Mg2CdTe3 (Cmc21) by QSGW -> QSGW direct band gap 3.76 eV
Na2PtSe2 (Cmc21) by QSGW -> QSGW direct band gap 3.20 eV
In2Si2O7 (C2/m) by QSGW -> QSGW direct band gap 7.26 eV
SnS (Pnma) by QSGW -> QSGW direct band gap 1.51 eV [experiment: smallest direct gap 1.3 eV (alpha-SnS, orthorhombic Pnma, single crystal, 300 K, spectroscopic ellipsometry)]
PbSn3O8 (Cmmm) by QSGW -> QSGW direct band gap 3.64 eV
ordered Ga0.5Al0.5Te (Cm) by QSGW -> QSGW direct band gap 2.67 eV
CaWN2 (P63/mmc) by QSGW -> QSGW direct band gap 1.89 eV
ordered Hg0.4Cd0.6Te0.2S0.8 (I-4m2) by QSGW -> QSGW direct band gap 1.07 eV
K2HgSe (Fm-3m) by QSGW -> QSGW direct band gap 3.63 eV
Na3BiO4 (P2/c) by QSGW -> QSGW direct band gap 4.83 eV [experiment: band gap 2.61 eV (monoclinic, powder)]
Li2HgSiO4 (Pmn21) by QSGW -> QSGW direct band gap 5.77 eV
KAgGeF6 (P312) by QSGW -> QSGW direct band gap 9.38 eV
ullmannite-type BiIrS by QSGW -> QSGW direct band gap 1.65 eV
CsNa2CuAg2Sb2 (C2/m) by QSGW -> QSGW direct band gap 1.40 eV
BeAl2O4 (Imma) by QSGW -> QSGW direct band gap 9.68 eV [experiment: BeAl2O4 (Pnma): band gap 9.0 eV (single crystal, 300 K, estimate from VUV reflection and luminescence excitation spectra)]
K3TeF (Pm-3m) by QSGW -> QSGW direct band gap 5.34 eV
monoclinic GeAs by QSGW -> QSGW direct band gap 1.36 eV [experiment: band gap 0.8 eV (monoclinic layered, single crystal, 77 K, scanning tunnelling spectroscopy)]